First-principles data

KMnO4 in Pnma, no spin by r2SCAN+rVV10 -> mean atomic volume 15.0 A^3/atom; vs measured: KMnO4 (Pnma): volume = 16.20 Å³/atom (diffraction)
Ga8Se9 in P3m1 by r2SCAN+rVV10 -> mean atomic volume 24.3 A^3/atom
SmPd5Si in P4/mmm by r²SCAN -> mean atomic volume 16.6 A^3/atom
CsSr2LaMg8Al8N16 in I4/m, #87 by r²SCAN -> mean atomic volume 12.5 A^3/atom
Cu3TiO4 in P-1, #2 by r2SCAN+U -> mean atomic volume 11.5 A^3/atom
RaZrO3 in Pm-3m, #221 by r2SCAN+rVV10 -> mean atomic volume 15.2 A^3/atom
Ti8Sn16O47S in Amm2, #38 by HSE06 -> mean atomic volume 11.6 A^3/atom
Ni4In2RhSbO12 in R3, #146 by r²SCAN -> mean atomic volume 10.8 A^3/atom